DFT results

GGA-PBEsol predicts that Au2Ga2SeTe3 (C2) has a D_calc of 7.347 g/cm3, a mean nearest-neighbor separation of 2.567 Å, a unit cell dimension a of 13.42 Å, a unit-cell parameter b of 6.127 Å, a lattice constant c of 6.112 Å and a β (conventional cell) of 116.5 °.
r2SCAN meta-GGA gives GaAl4N5 (gallium aluminum nitride) (R3m) (remark: without LO-TO splitting) a maximum zone-center phonon frequency (no LO-TO splitting) of 865 cm^-1.
rVV10 gives H2AlCl5 (P1) an incompressibility of 8 GPa.
HSE06 hybrid DFT predicts that Hf3ZrO8 (hafnium zirconium oxide) (P1) has a calculated band gap E_g of 5.5 eV.
BEEF-vdW gives Cu3Au-type VPt3 a net magnetic moment μ of 0.3 μB per atom. Experiment gives it a saturation moment per atom of 0.025 μB (4.2 K, high-field magnetization to 150 kOe).
r2SCAN meta-GGA gives Pd4InGaAl4 intermetallic (C2/m) (at a pressure of 3 GPa) a volume of 16 Å³/atom.
HSE03+SOC predicts that Ta4CoSi (I422) (-1.6% uniaxial strain along [110]) has a volume of 16 Å³/atom.
PET-MAD-S 1.6 (machine-learned potential) gives ScAuS2 (scandium gold sulfide) (R-3m) a volume of 23 Å³/atom.